1. GeSi2O6 (P4/mmm, tetragonal): DFT (r2SCAN) magnetic moment per atom 0.00 μ_B/atom
2. K2MgHgAs2 (Ibam): HSEsol computed minimum direct band gap 0.90 eV, ρ_calc 4.74 g/cc, energy above the lowest-energy combination of other phases 36 meV atom⁻¹
3. Fe4CoRh3 (Im-3m): DFT (r2SCAN) ρ_calc 9.43 g/cc, energy above the lowest-energy combination of other phases 25 meV atom⁻¹, energy of cohesion 5.17 eV atom⁻¹, electronic density of states at the Fermi level N(EF) 0.80 per eV per atom
4. 2H-TaS2 (P63/mmc): r2SCAN+D4 average volume per atom 20.0 Å^3/atom; vs measured: volume = 19.18 Å³/atom (diffraction)
5. LiSrNbS4 (I-4): DFT (PBE) average volume per atom 25.4 Å^3/atom
6. MnNiBeAl (F-43m): DFT (r2SCAN) maximum local magnetic moment 3.41 Bohr magnetons, magnetization 1.00 T, modulus of the electron spin polarization P(EF) 27 %, FM stabilisation energy against the most favourable competing order 120 meV per magnetic atom
7. TiMnCo (Imma, orthorhombic): DFT (r2SCAN) ρ_calc 6.62 g/cc, energy above the lowest-energy combination of other phases 41 meV atom⁻¹, energy of cohesion 4.47 eV atom⁻¹, electronic density of states at the Fermi level N(EF) 0.54 per eV per atom
8. Hf2WTc3 (Ama2): DFT (r2SCAN) ΔEf -0.34 eV atom⁻¹
9. La2YMnO6 (P21/c, monoclinic): r2SCAN+rVV10 ΔEf -3.42 eV atom⁻¹
10. SrBi2O6 (P-31m, trigonal): r2SCAN+rVV10 magnetic moment per atom 0.00 μ_B/atom
11. Mn2TiRuO6 (R3, rhombohedral): DFT (r2SCAN) magnetic moment per atom 0.80 μ_B/atom
12. NbS2Br2 (C2/m, monoclinic): DFT (r2SCAN) ΔEf -1.01 eV atom⁻¹
13. InOBr (Pmmn): optB86b-vdW average volume per atom 21.6 Å^3/atom
14. ThFe2Si2 (I4/mmm, tetragonal), nonmagnetic calculation: DFT (r2SCAN) ρ_calc 8.54 g/cc, energy of cohesion 5.43 eV atom⁻¹, electronic density of states at the Fermi level N(EF) 0.65 per eV per atom
15. CoPdSb4 (P2/m): DFT (r2SCAN) elastic shear modulus 48 GPa, Young's modulus 124 GPa
16. FeRhPtCu (F-43m, cubic): DFT (r2SCAN) B0 220 GPa
17. BaAl2SiTe6 (P1, triclinic): hybrid DFT (HSE06) computed minimum direct band gap 2.38 eV
18. quartz-type GaPO4: G0W0 with the Bethe-Salpeter equation (from r2SCAN) (remark: estimated for the indirect exciton, with the direct one at 7.46 eV) computed optical band gap (G0W0-BSE) 7.33 eV; vs measured: band gap = 7.1 eV
19. half-Heusler MnCuSb: DFT (PBE) ρ_calc 7.06 g/cc, energy above the lowest-energy combination of other phases 115 meV atom⁻¹, energy of cohesion 3.26 eV atom⁻¹, electronic density of states at the Fermi level N(EF) 0.16 per eV per atom
20. FeTiOsO6 (P312, trigonal): r2SCAN+U magnetic moment per atom 0.22 μ_B/atom
21. Lu3Al5O12 garnet: hybrid DFT (HSE06) magnetic moment per atom 0.00 μ_B/atom
22. Co3Mn4S6Br2 (P-4m2, tetragonal): r2SCAN+rVV10 ρ_calc 3.91 g/cc, energy of cohesion 4.20 eV atom⁻¹
23. BaMnO2 (Cmce, orthorhombic): r2SCAN+U ρ_calc 5.59 g/cc
24. MgAlSbSe (Pmn21, orthorhombic): hybrid DFT (HSE06) computed electronic band gap 1.97 eV